Calculated properties

With r²SCAN, we obtain for C₂Hf₃ (P-3m1, trigonal) a density of states within about 0.2 eV of the Fermi level of 0.516 states/eV per atom, a shear modulus (Hill average) of 50.20 GPa, a Young's modulus (Hill average) of 137.0 GPa, an elastic constant C11 of 363.1 GPa, an elastic constant C12 of 111.0 GPa and an elastic constant C13 of 71.43 GPa.
With vdW-DF3-opt2, we obtain for SV (I4₁md, tetragonal) (same cell size and shape as NbS) a density of states within about 0.2 eV of the Fermi level of 1.142 states/eV per atom and a mean Fermi velocity of 2.138 10⁵ m/s.
Calculations on Bi₂HgSn (Fm-3m, cubic) (same cell size and shape as CdSnBi₂) with HSE yield a density of states within about 0.2 eV of the Fermi level of 0.472 states/eV per atom and a mean Fermi velocity of 10.73 10⁵ m/s.
With r²SCAN, we obtain for OPb₂V₆ (P-3m1, trigonal) (same cell size and shape as Ti₆Pb₂O) a density of states within about 0.2 eV of the Fermi level of 0.800 states/eV per atom.
Calculations on PtAu5 (P2/m) with GGA-PBEsol yield a density of states within about 0.2 eV of the Fermi level of 0.335 states/eV per atom.
Calculations on Au₄Pd₃Sc₂ (C2/m, monoclinic) with HSE yield a density of states within about 0.2 eV of the Fermi level of 0.393 states/eV per atom.
With GGA-PBEsol, we obtain for FePd₄Si₂ (R-3m, rhombohedral) (same cell size and shape as FeRh₄Si₂) a density of states within about 0.2 eV of the Fermi level of 0.658 states/eV per atom, a spin polarisation near the Fermi level of -49.71 %, a largest spin moment on one atom of 2.568 μB, a magnetocrystalline anisotropy (positive for an easy axis) of 0.096 meV/atom, a magnetocrystalline anisotropy per volume (positive for an easy axis) of 1.139 MJ/m³ and an orbital moment of the most magnetic element of 0.114 μB.
Calculations on Hf₂La₄O (I4/mmm, tetragonal) with vdW-DF yield a density of states within about 0.2 eV of the Fermi level of 1.159 states/eV per atom.
Calculations on NiFe3O6 (Cmmm) with GGA-PBEsol (remark: not the ground state; doubtful: the cells may be in different spin or electronic states, so their differences needn't come from the stated change) yield a density of states within about 0.2 eV of the Fermi level of 0.984 states/eV per atom, a spin polarisation near the Fermi level of -55.96 % and a largest spin moment on one atom of 2.035 μB.
With r²SCAN, we obtain for Co₃Ge₃MoSi (P1, triclinic) a density of states within about 0.2 eV of the Fermi level of 0.762 states/eV per atom.
With GGA-PBEsol, we obtain for As₂GeTi₄Zr₂ (Amm2, orthorhombic) (biaxial ε∥ = +1%, (001) plane) (remark: doubtful: the average over energy may be far from the value at the Fermi level itself, and can even change the other way) a density of states within about 0.2 eV of the Fermi level of 0.522 states/eV per atom.
With PBEsol+SOC, we obtain for cubic Laves phase Ir₂Np a density of states within about 0.2 eV of the Fermi level of 2.028 states/eV per atom, a largest spin moment on one atom of 2.778 μB and a largest orbital moment on one atom, in size of 2.457 μB. In experiments on it, the ordered moment is 0.6 μB (polycrystal, for Np, 237Np Mössbauer hyperfine field).
Calculations on VNi7Ge2 (I4/mmm) (at 4 GPa) with GGA-PBEsol yield a density of states within about 0.2 eV of the Fermi level of 0.434 states/eV per atom.
With optB88-vdW, we obtain for VNbMoRu3 (P4mm) a density of states within about 0.2 eV of the Fermi level of 1.004 states/eV per atom.
Calculations on Ag₆CdGa (P4/mmm, tetragonal) with HSE yield a density of states within about 0.2 eV of the Fermi level of 0.286 states/eV per atom.
Calculations on Pd3Ag2 (P4/mmm) (+2% biaxial strain in the (001) plane, other dimensions held) with HSE yield a density of states within about 0.2 eV of the Fermi level of 0.473 states/eV per atom, an energy relative to the unstrained cell of 10.25 meV/atom and a mean in-plane stress, positive in tension of 4.900 GPa.
With r2SCAN+D3(BJ)-ATM, we obtain for Ag₂La₄MgZn (R-3m, rhombohedral) (uniaxial [0001] strain of +0.5%) a density of states within about 0.2 eV of the Fermi level of 1.024 states/eV per atom, an energy relative to the unstrained cell of 0.145 meV/atom and a uniaxial stress, positive in tension of 0.335 GPa.
With r2SCAN+D3(BJ)-ATM, we obtain for Sr2Ir (I4/mcm) a density of states within about 0.2 eV of the Fermi level of 0.488 states/eV per atom and an energy relative to the Fm-3m structure of 2.88 meV/atom.
Calculations on BHf₂Pt₆ (Fm-3m, cubic) with GAM yield a density of states within about 0.2 eV of the Fermi level of 0.902 states/eV per atom.
With r²SCAN, we obtain for Y2Ga2Se (R-3m) (+3% biaxial strain in the (0001) plane) a density of states within about 0.2 eV of the Fermi level of 0.234 states/eV per atom, an energy relative to the unstrained cell of 21.46 meV/atom and a mean in-plane stress, positive in tension of 4.942 GPa.
With r²SCAN, we obtain for CoCu₂O₂Se₂Sr₂ (I4/mmm, tetragonal) a density of states within about 0.2 eV of the Fermi level of 0.254 states/eV per atom, a spin polarisation near the Fermi level of -77.68 % and a largest spin moment on one atom of 2.174 μB.
With GGA-PBEsol, we obtain for CuNb₂TaW₄ (R-3m, rhombohedral) a density of states within about 0.2 eV of the Fermi level of 0.567 states/eV per atom, a shear modulus (Hill average) of 88.74 GPa, a Young's modulus (Hill average) of 237.8 GPa, an elastic constant C11 of 381.2 GPa, an elastic constant C12 of 195.6 GPa and an elastic constant C13 of 164.4 GPa.
With DFT-LDA, we obtain for As₃Ga₂In₂N (P3m1, trigonal) a density of states within about 0.2 eV of the Fermi level of 0.147 states/eV per atom.
With SCAN, we obtain for CoIr3Ga4 (Im-3m) a density of states within about 0.2 eV of the Fermi level of 0.234 states/eV per atom, a spin polarisation near the Fermi level of 38.18 % and a largest spin moment on one atom of 1.278 μB.
With TASK, we obtain for Ta₆W (C2/m, monoclinic) a density of states within about 0.2 eV of the Fermi level of 1.019 states/eV per atom.
Calculations on MnNi₇ (P-6m2, hexagonal) with BEEF-vdW yield a density of states within about 0.2 eV of the Fermi level of 1.388 states/eV per atom, a spin polarisation near the Fermi level of -71.14 % and a largest spin moment on one atom of 3.213 μB.
With r²SCAN, we obtain for SSbTe₃Y₄ (Cm, monoclinic) a density of states within about 0.2 eV of the Fermi level of 0.249 states/eV per atom.
With r2SCAN+SOC, we obtain for NaSr3Pd (I4mm) a density of states within about 0.2 eV of the Fermi level of 0.782 states/eV per atom.
With GGA-PBEsol, we obtain for HfZr4C4N (I4/mmm) a density of states within about 0.2 eV of the Fermi level of 0.164 states/eV per atom.
Calculations on MoO₃Zn (R3c, rhombohedral) with r²SCAN yield a density of states within about 0.2 eV of the Fermi level of 0.554 states/eV per atom.
With revTPSS, we obtain for MgPt4Zn3 (I4/mmm) (+2.4% biaxial strain in the (100) plane) a density of states within about 0.2 eV of the Fermi level of 0.239 states/eV per atom.
With GGA-PBEsol, we obtain for AlCZr₃ (Pm-3m, cubic) ((001) plane strained biaxially by +1%, remaining dimensions unchanged) a density of states within about 0.2 eV of the Fermi level of 0.456 states/eV per atom, an energy relative to the unstrained cell of 3.519 meV/atom and a mean in-plane stress, positive in tension of 3.482 GPa.